Calculated properties

Ga5P2As2Sb (I-4m2, No. 119) by LDA → lowest optical phonon at the zone centre (negative if imaginary) 51.78 cm⁻¹
YSi2 (P6/mmm, No. 191), +1% biaxial strain in the (0001) plane by PBEsol+SOC → density of states within about 0.2 eV of the Fermi level 0.608 states/eV per atom
CsCl-type LaZn (Pm-3m), -2% biaxial strain in the (111) plane by PBE → lowest optical phonon at the zone centre (negative if imaginary) 109.1 cm⁻¹
SrCaZrTiO6 (P-42c, No. 112) by LDA → energy relative to the I-4 order 15.62 meV/atom
Hf3NbO8 (Amm2, No. 38) by SevenNet-0 (machine-learned potential) → lowest optical phonon at the zone centre (negative if imaginary) 57.00 cm⁻¹
V2SeS (C2/m, No. 12) by PBEsol → volume 14.0 Å³/atom
Ag2CuSn (P2_1/m, No. 11), +3% biaxial strain in the (001) plane by r2SCAN → density of states within about 0.2 eV of the Fermi level 0.248 states/eV per atom, mean in-plane stress, positive in tension 2.211 GPa
SrMgVO4 (I4mm, No. 107) by PBEsol → magnetic moment 0.12 μB/atom
Ti5V3Si8 (Cmmm, No. 65) by PBEsol → lowest optical phonon at the zone centre (negative if imaginary) 89.74 cm⁻¹
BiIn3O6 (R3, No. 146), -2% biaxial strain in the (11-20) plane by PBEsol → lattice constant c 14.44 Å, density 8.102 g/cm³, mean distance to the nearest neighbour 2.145 Å, shortest distance from O to its first shell of neighbours 2.098 Å, longest distance from O to its first shell of neighbours 2.442 Å, strain normal to the (11-20) plane 1.951 %
CoNi3Ge2Si2 (Pm) by PBE → density of states within about 0.2 eV of the Fermi level 0.302 states/eV per atom
Fe3Pt3PdNi5 (Pm), +0.5% uniaxial strain along [100] by PBE → longest distance from Fe to its first shell of neighbours 2.831 Å, mean transverse strain -0.158 %
CoAl2O4 (Fd-3m, No. 227) by PBEsol → lattice constant a 8.084 Å, density 4.448 g/cm³, mean distance to the nearest neighbour 1.920 Å [lab value: a = 8.106 Å (spinel), density 4.37 g/cm³ (cubic)]
cadmoselite (CdSe), +1% uniaxial strain along [0001] by rev-vdW-DF2 → lowest optical phonon at the zone centre (negative if imaginary) 38.70 cm⁻¹
NaBiS2 (I4_1/amd, No. 141), +1% biaxial strain in the (001) plane by HSE06@PBE → calculated band gap 1.20 eV [lab value: NaBiS2 (alloy, Fm-3m): band gap 1.4 eV (nanostructure, optical absorption)]
InF3 (Pm-3m) by PBE → lowest optical phonon at the zone centre (negative if imaginary) 103.1 cm⁻¹, mean electronic relative permittivity 2.120, long-wavelength refractive index (mean over directions) 1.456, birefringence (extraordinary less ordinary index) 0.000 [lab value: InF3 (R-3c): refractive index 1.453 (at 589 nm)]
NbSi4C3Ge2 (P3m1, No. 156), at 12 GPa by SevenNet-l3i5 (machine-learned potential) → volume 12.9 Å³/atom
Bi4GaAlSb6 (Pm) by PET-OMat-S (machine-learned potential) → lowest optical phonon at the zone centre (negative if imaginary) -29.09 cm⁻¹
Sn2SSe (Pmn2_1, No. 31) by LDA → electron effective mass 0.16 m_e
Ti2W5 (Fmmm, No. 69), +1.5% uniaxial strain along [001] by EAM (force field) → energy relative to the unstrained cell 3.463 meV/atom, uniaxial stress, positive in tension 4.522 GPa
Fe3CoNi8 (Pmmm, No. 47) by PBEsol → formation energy -0.08 eV/atom
SnGe7 (P-43m), on the lattice of SnSi7 by LDA (remark: doubtful: the gap is so narrow that the bands may be crossed or inverted) → calculated smallest direct gap 0.119 eV [lab value: SnGe7 (alloy, Fd-3m): band gap 0.44 eV (film, 295 K, micro-photoluminescence peak of the direct band-edge emission)]
Ge4Si3C (P3m1, No. 156) by r2SCAN → formation energy 0.33 eV/atom
K3Sb (P63/mmc), at 4 GPa by HSE06@PBE → calculated band gap 1.37 eV [lab value: K3Sb (hexagonal, P63/mmc): band gap 1.1 eV (n-type photocathode)]
face-centered cubic Ni by PBEsol → bulk modulus 229 GPa [lab value: bulk modulus 177.3 GPa (293 K, unmagnetised, soft)]
ZnAl2GeN4 (Pm, No. 6) by PET-OMat-S (machine-learned potential) → formation energy -0.81 eV/atom
Ba2YCu3O8 (P4/mmm, No. 123), -3% biaxial strain in the (001) plane, other dimensions held by WC (remark: doubtful) → density of states within about 0.4 eV of the Fermi level 0.451 states/eV per atom
YGaAlN3 (Imm2, No. 44) by PBE → hole mass (harmonic mean over directions) 0.423 m_e
Li2TaNbO6 (R3, No. 146), +1.5% biaxial strain in the (0001) plane, other dimensions held by PBE → energy relative to the unstrained cell 3.040 meV/atom, mean in-plane stress, positive in tension 3.479 GPa
simple cubic Ge by PBE → volume 19.9 Å³/atom [lab value: Ge (Fd-3m): volume 22.63 Å³/atom (diffraction)]
half-Heusler TiPtGe by HSE06 → calculated smallest direct gap 2.513 eV
Ti3W2VN6 (Amm2) by LDA → density of states within about 0.4 eV of the Fermi level 0.410 states/eV per atom